We ran DFT (PBEsol) on Ga3Ru7 (space group No. 12) and found that its DOS within ~0.2 eV of EF is 0.812 states/eV per atom, its arithmetic mean of the Voigt and Reuss shear moduli is 79.21 GPa, its Young's modulus (Voigt–Reuss–Hill average) is 215.6 GPa, its VRH Poisson's ratio is 0.361, its polycrystalline P-wave velocity is 5.697 km s⁻¹ and its vt (polycrystal) is 2.658 km s⁻¹.
We ran HSE06 hybrid DFT on AgTi2 (space group No. 63) and found that its calculated electronic band gap is 0.00 eV.
We ran HSE06 hybrid DFT on Ag2Zn3Al3 (space group R32) and found that its heat of formation is -0.02 eV/atom.
We ran LAK on InIr3La2Si4 (space group No. 115) (pressure: 1.5 GPa) and found that its calculated electronic band gap is 0.00 eV.
We ran DFT (PBEsol) on BaSBr (space group Immm) and found that its frequency of the lowest Γ-point optical mode (negative values denote imaginary frequencies) is 49.18 cm⁻¹.
We ran mTASK on Cd2PbSTe2 (space group No. 44) ((001) biaxial strain, ε = +1%) and found that its calculated minimum direct energy gap is 2.558 eV.
When Co3CuInSb (space group P3m1) is calculated with vdW-DF-cx, the DOS within ~0.2 eV of EF is 0.829 states/eV per atom, the spin polarization near the Fermi level is 11.06 % and the largest atomic spin magnetic moment is 0.441 μ_B.
When AgWZr2 (space group No. 123) is calculated with r2SCAN meta-GGA, the DOS within ~0.2 eV of EF is 0.831 states/eV per atom and the avg. Fermi velocity vF is 3.963 10⁵ m/s.
When GeSn (space group No. 38) ([100] axis strained uniaxially by -1%) is calculated with GFN1-xTB (tight binding), the atomic volume is 20.0 Å3/atom.
We ran r2SCAN meta-GGA on Cr4Mo2V3 (space group No. 164) (pressure: 5 GPa) and found that its atomic volume is 12.6 Å3/atom.
We ran DFT (PBEsol) on Zr3TaSn2 (space group P-3m1) and found that its heat of formation is -0.40 eV/atom.
We ran r2SCAN meta-GGA on Pd3Ru (space group No. 221) and found that its VRH Poisson's ratio is 0.318, its polycrystalline P-wave velocity is 5.367 km s⁻¹, its vt (polycrystal) is 2.772 km s⁻¹ and its Debye temperature from elastic constants is 378.3 K.
When Rh2Pt2Ni3Al7 (space group P4/mmm) is calculated with DFT (PBEsol), the heat of formation is -0.86 eV/atom.
We ran DFT (PBEsol) on SmAg2Ge2 (space group I4/mmm) (-1% biaxial strain in the (001) plane) and found that its strain perpendicular to the (001) plane is 0.945 %.
When Te4V5 (space group No. 87) (pressure: 6 GPa) is calculated with DFT (PBEsol), the DOS within ~0.2 eV of EF is 0.702 states/eV per atom and the largest atomic spin magnetic moment is 0.000 μ_B.
When Co2PtCu4 (space group Imm2) is calculated with HSE06 hybrid DFT, the net magnetic moment μ is 0.67 μ_B/atom.
We ran r2SCAN meta-GGA on FeRu2V5 (space group No. 139) and found that its atomic volume is 12.8 Å3/atom.
When Hf2S7SeZr2 (space group No. 8) (pressure: 2 GPa) is calculated with CAM-B3LYP, the calculated electronic band gap is 3.60 eV.
When As2Be (space group No. 15) ((001) biaxial strain, ε = +1.6%) is calculated with HSE06 hybrid DFT, the CBM effective mass is 0.20 m0.
When Ge2Se5Sn4Te (space group No. 156) is calculated with PET-OMAD-S (machine-learned potential), the atomic volume is 25.5 Å3/atom.
We ran rev-vdW-DF2 on InScSe3 (space group No. 160) and found that its arithmetic mean of the Voigt and Reuss shear moduli is 18.62 GPa, its Young's modulus (Voigt–Reuss–Hill average) is 47.50 GPa, its elastic stiffness constant C11 is 77.97 GPa, its elastic stiffness constant C12 is 27.25 GPa and its elastic stiffness constant C13 is 16.76 GPa.
When AmCl3 (space group No. 176) is calculated with HSE06 hybrid DFT (remark: doubtful), the calculated electronic band gap is 2.31 eV.
We ran r2SCAN meta-GGA on BaMg2AsBi (space group P3m1) and found that its atomic volume is 30.5 Å3/atom.
We ran SevenNet-0 (machine-learned potential) on AgSe2Tm (space group No. 113) and found that its atomic volume is 24.4 Å3/atom.
We ran r2SCAN+SOC on GePtSiTa2 (space group No. 87) and found that its atomic volume is 15.5 Å3/atom.
We ran r2SCAN meta-GGA on C2GeHf3 (space group No. 194) and found that its calculated density is 11.92 g cm⁻³, its average nearest-neighbor distance ⟨dNN⟩ is 2.359 Å, its unit cell dimension a is 3.300 Å, its c is 18.68 Å and its mean distance between the germanium site and the 12 closest atoms is 3.075 Å.
We ran DFT (PBEsol) on Ni4Zn3 (space group No. 139) and found that its atomic volume is 11.5 Å3/atom.
We ran r2SCAN meta-GGA on hexagonal InNi2 (space group No. 194) and found that its atomic volume is 13.6 Å3/atom. Measurements on it find a volume of 13.56 Å³/atom (diffraction).
When Al2MgO6Sn (space group No. 164) is calculated with r2SCAN meta-GGA, the heat of formation is -2.68 eV/atom.
When F8Na3Ta (space group No. 15) (pressure: 2 GPa) is calculated with DFT (PBEsol), the atomic volume is 11.9 Å3/atom. Experiment gives F8Na3Ta (C2/c) at ambient pressure a volume of 12.28 Å³/atom (153 K, diffraction).
We ran r2SCAN meta-GGA on Br6CsI (space group No. 148) and found that its heat of formation is -0.68 eV/atom.
We ran HSEsol on C2H4P4 (space group No. 9) and found that its calculated electronic band gap is 3.02 eV.